When hexagonal Na2K4PSb (P-6m2) is calculated with DFT (r2SCAN), the ΔEf is -0.48 eV per atom.
When cubic NaK2Sb (F-43m) is calculated with mTASK, the hole effective mass mh* harmonically averaged over directions is 0.909 m_0.
When Lu3SeP2 (Immm) is calculated with PET-OMat-S (machine-learned potential), the lowest zone-center optical phonon frequency (negative if imaginary) is 77.48 1/cm.
We ran DFT (r2SCAN) on tetragonal Ni2NbSi2 (P4/mbm) and found that its ab-plane electron-phonon resistivity at 300 K is 51.60 μΩ·cm, its phonon-limited resistivity along the c axis at 300 K is 21.09 μΩ·cm, its e-ph coupling constant is 0.685 and its electron mean free path at 300 K is 4.193 nm.
We ran DFT-PBEsol on GeSi3C3Sn (Amm2) and found that its lowest zone-center optical phonon frequency (negative if imaginary) is 93.53 1/cm.
When orthorhombic ordered Ta0.5Nb1.5Mn (Fmm2) is calculated with DFT-PBEsol, the magnetization M is 0.14 μB per atom.
We ran hybrid DFT (HSE06) on orthorhombic PbSi5C6 (Pmm2) and found that its ΔEf is 0.08 eV per atom.
We ran vdW-DF on tetragonal AlCu2Pt (P4/mmm) and found that its DOS near EF (about ±0.2 eV) is 0.389 states/eV per atom and its mean Fermi velocity ⟨vF⟩ is 7.049 10⁵ m/s.
When baddeleyite-type TaNO (+2% equibiaxial strain in (001)) is calculated with PET-MAD-S 1.6 (machine-learned potential), the mean atomic volume is 11.0 Å³/atom. Experimentally, unstrained TaNO (P21/c) has a volume of 10.76 Å³/atom (diffraction).
We ran LDA (VWN) on tetragonal Cd2GeSiAs4 (I-4) (P = 6 GPa) and found that its calculated lowest direct bandgap is 0.414 eV.
We ran DFT-PBEsol on rhombohedral AuAg3Se2 (R32) (uniaxial strain ε = -1% along [11-20]) and found that its mean atomic volume is 21.3 Å³/atom. In experiments on unstrained AuAg3Se2 (I4132), the volume is 20.52 Å³/atom (diffraction).
We ran PET-OMat-S (machine-learned potential) on monoclinic Sc3K3TeSe5 (Cm) and found that its shear modulus (VRH average) is 23.36 GPa, its VRH Young's modulus is 58.04 GPa, its max. Γ phonon freq. (computed cell) is 262.2 1/cm, its KScSe2–KScTe2 mixing energy (R-3m endmembers as reference) is 8.886 meV per atom, its isotropic Poisson ratio (VRH) is 0.242 and its vL (polycrystal) is 4.214 km s⁻¹.